Task: estimate the DFT (PBE) result for Ba2TiSnO6 (Pmm2) (uniaxial [001] strain of +1.6%).
Answer: volume 14.1 A^3/atom

Task: estimate the PET-OMAD-S (machine-learned potential) result for TiMoCSn (Pmm2).
Answer: volume 17.4 A^3/atom

Task: estimate the PET-OMat-S (machine-learned potential) result for ordered PbS0.4Se0.6 (R-3m).
Answer: volume 28.8 A^3/atom

Task: estimate the DFT-LDA result for fluorite-type CoSi2 (-1.5% equibiaxial strain in (111)).
Answer: volume 12.1 A^3/atom
In experiments on unstrained CoSi2 (Fm-3m), the volume is 12.87 Å³/atom (diffraction).